DFT results

When CaMg2Bi2 (No. 164) (at 0.5 GPa) is calculated with r²SCAN, the calculated lowest direct bandgap is 1.185 eV.

When AlB3P4 (No. 8) (-0.8% biaxial strain in the (010) plane) is calculated with AM05, the calculated lowest direct bandgap is 0.709 eV.

We ran HSE on BaSrTe2 (No. 123) (at 2 GPa) and found that its calculated lowest direct bandgap is 2.266 eV.

When Pb3SrNb2O9 (P-3m1) is calculated with HSE, the calculated lowest direct bandgap is 3.920 eV.

When CdAlSbSe (No. 160) (-2% biaxial strain in the (0001) plane) is calculated with evGW0@r²SCAN, the calculated lowest direct bandgap is 1.487 eV.

When LaHBrI (No. 160) is calculated with r²SCAN, the calculated lowest direct bandgap is 3.802 eV.

We ran DD-r²SCANH on K2CdZrO4 (No. 82) (on the lattice of K2CdTiO4) and found that its calculated lowest direct bandgap is 6.489 eV.

As measured, unstrained AgGaO2 (Pna21) has a band gap of 2.19 eV (powder). We ran DD-PBE0 on α-AgGaO2 (+1.5% shear strain between [11-20] and [0001]) and found that its calculated lowest direct bandgap is 3.524 eV.